DFT results

compound, space group, case, functional, remark, result, measured
L10 AuCu, -, -, PET-OMAD-S (machine-learned potential), -, volume 14.2 Å³/atom, volume 14.39 Å³/atom (diffraction)
Sc3In3GaN7, Cm, "neutral In vacancy (site 1 of 3), supercell of 42 atoms", DFT-PBEsol, "doubtful: the moment doesn't fit the electron count, so bands are partly filled on this k-mesh", calculated widest gap near the Fermi level 0.923 eV; calculated gap between filled and empty levels 0.000 eV, -
w-boron nitride, P63mc, "(11-20)-oriented surface, 6.4 Å thin film", DFT-PBEsol, -, surface energy 2.59 J/m2, -
CdHgGa2Al2Te8, C2, -, DFT-PBE, -, calculated band gap 1.29 eV, -
SnGeO4, Cmmm, "(100)-oriented surface, 13.1 Å thin film", PBE0@PBE, -, ionization potential 9.73 eV, -
HfZrN2, P4/mmm, "(110)-oriented surface, 6.8 Å thin film", DFT-PBEsol, -, density of states within about 0.2 eV of the Fermi level 0.360 states/eV per atom, -
MoGeSi, I4mm, "(100) surface, 4.9 Å film", optB88-vdW, -, density of states within about 0.2 eV of the Fermi level 0.554 states/eV per atom, -
cubic Li3Bi, Fm-3m, -, DFT-PBEsol, -, lattice constant a 6.674 Å, a = 6.721 Å (cubic BiF3 type)
InGa2Al3P6, P31m, -, MACE-MPA-0 (machine-learned potential), -, volume 21.8 Å³/atom, -
BiSb3S3Te3, Cm, "sheet, 1 layer", HSE06@PBE, doubtful, electron affinity 4.75 eV, -
IrCuAl2, Cmme, -, PBE+rVV10L, -, density of states within about 0.2 eV of the Fermi level 0.083 states/eV per atom, -
ScGe2NbO8, I-4, "neutral Nb on the Ge site (site 2 of 2), supercell size: 24 atoms, reference: pure elements", DFT-PBE, doubtful: it includes the strain energy of another functional's geometry, formation energy -2.24 eV, -
Zn3SSe2, P3m1, "(11-20)-oriented surface, 6.0 Å thin film", DFT-PBE, -, surface energy 0.36 J/m2, -
SnSi3C4, P3m1, "(11-20)-oriented surface, 8.0 Å thin film", DFT-r2SCAN, doubtful: it includes the strain energy of another functional's geometry, surface energy 2.16 J/m2, -
Sc2ZnAl, Fm-3m, -, BLYP, -, calculated band gap 0.00 eV, -
skutterudite rhodium triantimonide, -, -, DFT (LDA), -, formation energy -0.42 eV/atom, "formation enthalpy -140 kJ/mol (give or take 0.022, by direct synthesis calorimetry)"
CdSnTe3, R3m, "(11-20)-oriented surface, 4.4 Å thin film", PET-OMat-S (machine-learned potential), -, surface energy 0.00 J/m2, -
WMoN2, Imm2, "neutral W-on-Mo antisite, 32-atom cell", DFT-PBE, -, mean outward shift of the defect site's first shell of neighbours -0.029 Å; largest shift of a host atom 0.032 Å, -
MgZn4O5, R3m, "neutral Zn vacancy (site 1 of 4), supercell size: 30 atoms, reference: pure elements", SevenNet-l3i5 (machine-learned potential), -, formation energy 5.22 eV, -
α-GeTe, R3m, -, DFT-PBEsol, -, formation energy -0.10 eV/atom, formation enthalpy -33.5 kJ/mol
L12 TaCo3, Pm-3m, "(111)-oriented surface, 4.1 Å thin film", DFT-r2SCAN, -, surface energy 2.98 J/m2, -
Ba2HfZrO6, P4/mmm, -, mBJ, doubtful, electron effective mass 0.63 m_e, -
TaSn2S5Se, Cm, "isolated sheet, 1-layer", PBE+D3(BJ), -, cleavage energy 0.34 J/m2, -
Hf3Ge2, P4/mbm, "(100)-oriented surface, 3.6 Å thin film", PET-OMat-S (machine-learned potential), -, surface energy 2.08 J/m2, -
Nb2WCN2, P3m1, "neutral interstitial O atom, supercell size: 24 atoms, reference: pure elements", DFT-PBE, -, formation energy 3.75 eV, -
Hg4Te3S, P-43m, -, DFT-r2SCAN, -, volume 33.0 Å³/atom, -
Pb3ZrTi2O9, P4mm, "neutral Pb vacancy (site 3 of 3), 30-atom cell, from the pure elements", MACE-MPA-0+D3(BJ) (machine-learned potential), -, formation energy 4.29 eV, -
theta-aluminum(III) oxide, -, "(100)-oriented surface, 11.5 Å thin film", SCAN, -, electron affinity 2.14 eV, Al2O3 (amorphous): electron affinity 3 eV
GST-124, R-3m, "(10-11)-oriented surface, 3.7 Å thin film", DFT-PBEsol, -, mean distance to the nearest neighbour 2.880 Å; distance between the film's outermost nuclei 3.891 Å; shortest distance between two atoms 2.839 Å, -
Mg2ZnSTe2, P3m1, "(11-20)-oriented surface, 8.7 Å thin film", HSE06@PBE, -, ionization potential 6.23 eV, -
InAl3N4, Cm, "(010)-oriented surface, 6.4 Å thin film", DFT-PBEsol, -, ionization potential 5.66 eV, -
Cu3BrI2, Imm2, "(100) surface, 8.5 Å film", DFT-PBE, -, calculated band gap 1.50 eV, -